Task: estimate the r2SCAN result for MgIr3 (Imm2).
Answer: unit cell dimension a 2.748 angstrom, cell length b 8.797 angstrom, lattice parameter c 4.760 angstrom, density 17.34 g/cm^3, average nearest-neighbor distance 2.662 angstrom and average distance between Mg and its 12 nearest neighbours 2.737 angstrom

Q: What does PBEsol give for FePdOTe (P4/nmm) (at 3 GPa)?
A: The unit cell dimension a is 3.846 angstrom, the lattice parameter c is 8.165 angstrom, the density is 8.412 g/cm^3, the average nearest-neighbor distance is 2.307 angstrom, the shortest center-to-vertex distance in the Pd coordination polyhedron is 2.674 angstrom and the distance from palladium to the furthest atom in its first coordination sphere is 2.719 angstrom.

Task: estimate the r2SCAN result for Cu$_2$BeSiS$_4$ (I$\bar{4}$2m).
Answer: unit cell dimension a 5.006 angstrom, lattice parameter c 10.60 angstrom, density 3.658 g/cm^3 and average nearest-neighbor distance 2.181 angstrom

Q: What does r2SCAN give for CdSb-type zinc monoarsenide (at 16 GPa)?
A: The unit cell dimension a is 5.372 angstrom, the cell length b is 6.931 angstrom, the lattice parameter c is 7.152 angstrom, the density is 6.999 g/cm^3, the average nearest-neighbor distance is 2.346 angstrom and the shortest center-to-vertex distance in the As coordination polyhedron is 2.346 angstrom.
Experimentally, ZnAs (Pbca) has a = 5.661, b = 7.277, c = 7.56 Å (100 K, diffraction, on the paper's own axes).

Q: What does r2SCAN give for TaCrSiC3 (P3m1)?
A: The unit cell dimension a is 3.199 angstrom, the lattice parameter c is 8.094 angstrom, the density is 6.878 g/cm^3 and the average nearest-neighbor distance is 1.956 angstrom.

Task: estimate the r2SCAN result for Sc$_3$SbSe$_2$ (Immm) (at 0.5 GPa).
Answer: unit cell dimension a 3.949 angstrom, cell length b 5.620 angstrom, lattice parameter c 11.87 angstrom, density 5.226 g/cm^3, average nearest-neighbor distance 2.755 angstrom and mean distance d$_{avg}$ of the 6 nearest atoms from the Sc site 2.801 angstrom

Q: What does r2SCAN give for Ni$_3$CoSi$_8$ (Cmmm)?
A: The unit cell dimension a is 7.572 angstrom, the cell length b is 10.67 angstrom, the lattice parameter c is 3.788 angstrom, the density is 4.988 g/cm^3 and the average nearest-neighbor distance is 2.299 angstrom.

Task: estimate the r2SCAN result for BiIn$_3$Te$_4$ (I4/mmm).
Answer: unit cell dimension a 6.306 angstrom, lattice parameter c 12.75 angstrom, density 6.969 g/cm^3 and average nearest-neighbor distance 3.153 angstrom

Task: estimate the r2SCAN result for CaRh2TlPb (I4mm) (at 5 GPa).
Answer: unit cell dimension a 4.284 angstrom, lattice parameter c 11.75 angstrom, density 10.13 g/cm^3, average nearest-neighbor distance 2.752 angstrom and mean distance d$_{avg}$ of the 4 nearest atoms from the Pb site 2.608 angstrom

Q: What does HSE06 give for B$_4$PAs$_2$Sb (R3m) (+1% biaxial strain in the (11-20) plane)?
A: The unit cell dimension a is 3.438 angstrom, the lattice parameter c is 33.88 angstrom, the density is 4.999 g/cm^3, the average nearest-neighbor distance is 2.059 angstrom, the shortest center-to-vertex distance in the P coordination polyhedron is 1.941 angstrom and the distance from phosphorus to the furthest atom in its first coordination sphere is 2.087 angstrom.

Q: What does r2SCAN+rVV10 give for 1T-palladium diselenide?
A: The unit cell dimension a is 3.748 angstrom, the lattice parameter c is 4.902 angstrom, the density is 7.363 g/cm^3, the average nearest-neighbor distance is 2.523 angstrom and the average distance between Pd and its 6 nearest neighbours is 2.523 angstrom.
As measured, PdSe2 (distorted pyrite-type orthorhombic, Pbca) has a density of 6.77 g/cm³.

Task: estimate the r2SCAN result for Fe2Al3Ga (C2) (+0.5% biaxial strain in the (001) plane).
Answer: unit cell dimension a 4.606 angstrom, cell length b 7.774 angstrom, lattice parameter c 4.815 angstrom, density 5.740 g/cm^3, average nearest-neighbor distance 2.482 angstrom and shortest center-to-vertex distance in the Ga coordination polyhedron 2.493 angstrom